| compound | symmetry | case | theory | remark | result | expt. |
|---|---|---|---|---|---|---|
| HfPd2CoSi4 | #6 | - | DFT (r2SCAN) | - | volume 15 Å³/atom | - |
| W3Hf2Ta3C8 | #10 | - | vdW-DF2 | - | density of states within about 0.4 eV of the Fermi level 0.314 states/eV per atom | - |
| LaPtGa2 | #65 | -4.5% biaxial strain in the (010) plane | HSEsol | - | calculated band gap 0.0 eV | - |
| Ga2Si2O7 | #12 | -1.2% uniaxial strain along [001] | GLLB-SC | doubtful: the differences between the cells may be largely numerical noise or rounding | mean electron effective mass 0.43 m_e | - |
| V2Ru4ZnSi | #129 | +3% biaxial strain in the (100) plane | DFT (r2SCAN) | - | lattice constant c 12.28 Å; density 9.209 g/cm³; mean distance to the nearest neighbour 2.510 Å; shortest distance from Zn to its first shell of neighbours 2.594 Å; longest distance from Zn to its first shell of neighbours 3.043 Å; strain normal to the (100) plane -2.427 % | - |
| Cr2Co5Ni | I4/mmm | - | PBEsol+DMFT | - | largest lasting moment of a d shell in the paramagnet 1.505 μB; largest instantaneous moment of a d shell 2.583 μB; mass enhancement of the quasiparticles 2.285 | - |
| ordered Mg0.5Zn0.5O | #12 | at 8 GPa | DFT-PBEsol | - | mean electron effective mass 0.28 m_e | - |
| Au8Sn3 | #12 | - | SevenNet-0 (machine-learned potential) | doubtful: it relaxed to a cell whose proportions differ from the given one's by over 8%; without LO-TO splitting | highest zone-center phonon frequency 126 cm-1 | - |
| perfluoronaphthalene (C10F8) | - | - | rVV10 | - | formation energy -0.8 eV/atom | - |
| Ti3C2Si MAX phase | - | at 3 GPa | hybrid DFT (HSE06) | - | volume 12 Å³/atom | Ti3C2Si (P63/mmc) at ambient pressure: volume 11.96 Å³/atom (diffraction) |
| BaSbTe2F | #123 | - | DFT (LDA) | - | formation energy -1.4 eV/atom | - |
| Cd5BeS5Se | Cm | - | DFT (r2SCAN) | - | formation energy -0.8 eV/atom | - |
| ordered Ta0.5Nb0.5C | #164 | at 8 GPa | DFT (r2SCAN) | - | volume 13 Å³/atom | - |
| PdAu2 | #12 | - | EAM (force field) | - | volume 16 Å³/atom | - |
| ordered CdS0.25Te0.75 | #215 | - | TASK | - | calculated smallest direct gap 1.826 eV | - |
| LiTiRhSn | #216 | - | DFT (r2SCAN) | - | shear modulus (Hill average) 65.15 GPa; Young's modulus (Hill average) 169.0 GPa; elastic constant C11 193.8 GPa; elastic constant C12 111.3 GPa; elastic constant C44 88.58 GPa | - |
| ordered In0.8Ga0.2P | #82 | - | HISS | - | calculated smallest direct gap 2.115 eV; hole mass (harmonic mean over directions) 0.212 m_e | In0.8Ga0.2P (alloy, F-43m): band gap 1.54 eV (single crystal, 300 K, direct, absorption) |
| AgAlGeS4 | #1 | - | DFT (r2SCAN) | - | mean electron effective mass 1.50 m_e | - |
| CrAu5 | #65 | -1.2% uniaxial strain along [010] | TM | - | density of states within about 0.2 eV of the Fermi level 0.407 states/eV per atom; spin polarisation near the Fermi level 2.12 %; largest spin moment on one atom 3.697 μB | - |
| B2 W0.5Mo0.5 | - | +1% biaxial strain in the (001) plane | DFT (LDA) | - | density of states within about 0.2 eV of the Fermi level 0.532 states/eV per atom; mean Fermi velocity 6.444 10⁵ m/s; energy relative to the unstrained cell 4.664 meV/atom; mean in-plane stress, positive in tension 5.820 GPa | - |
| Ca5Au4Cd | #123 | - | rSCAN | - | calculated band gap 0.0 eV | - |
| Cd2AsN3 | Cmc21 | - | DFT-PBEsol | - | formation energy 0.3 eV/atom | - |
| TiFeRhGe | #216 | - | DFT (r2SCAN) | - | volume 13 Å³/atom | - |
| HfSiO4 (hafnium silicate) | #141 | -0.5% uniaxial strain along [001] | DFT (r2SCAN) | - | volume 11 Å³/atom | unstrained HfSiO4 (I41/amd): volume 10.73 Å³/atom (diffraction) |
| SrPbZr3O8 | #8 | - | DFT-PBEsol | - | volume 15 Å³/atom | - |
| RbSnBi | #186 | - | DFT (LDA) | - | shear modulus (Hill average) 12.53 GPa; Young's modulus (Hill average) 31.89 GPa; elastic constant C11 44.05 GPa; elastic constant C12 19.93 GPa; elastic constant C13 13.94 GPa; elastic constant C33 31.15 GPa | - |
| Cs2In3I2Br3 | #12 | - | LAK | - | mean electron effective mass 0.98 m_e | - |
| ordered Sc0.25In0.25Al0.5N | #65 | at 6 GPa | hybrid DFT (HSE06) | - | calculated band gap 3.3 eV | - |
| CaMg2As2O8 | R-3 | - | DFT (r2SCAN) | - | calculated band gap 4.1 eV | - |
| VRuMn2 | P4/mmm | - | PET-OMat-S (machine-learned potential) | not the ground state | lowest optical phonon at the zone centre (negative if imaginary) 157.2 cm⁻¹ | - |
| ordered HgSe0.75Te0.25 | #160 | - | r2SCAN+rVV10 | doubtful: it includes the strain energy of another functional's geometry | formation energy -0.2 eV/atom | - |
| TiAlB4 | #191 | -1.5% biaxial strain in the (11-20) plane | MS2 | - | density of states within about 0.4 eV of the Fermi level 0.197 states/eV per atom | - |